{"formula": "Ba3Lu4O9", "sg": "R32", "xc": "HSE06", "computed direct gap Eg,dir [eV]": 4.774, "experiment": "Ba3Lu4O9 (R3): band gap 5.64 eV (powder, diffuse reflectance)"}
{"formula": "TlCdFBr2", "sg": "P2_1/m", "xc": "vdW-DF-cx", "computed direct gap Eg,dir [eV]": 3.211}
{"formula": "CaZrO3", "sg": "R3c", "xc": "SCAN", "computed direct gap Eg,dir [eV]": 5.085}
{"formula": "Rb4TeSeS4", "sg": "Cm", "case": "in the unit cell of Cs4TeSeS4", "xc": "PBEsol", "computed direct gap Eg,dir [eV]": 1.068}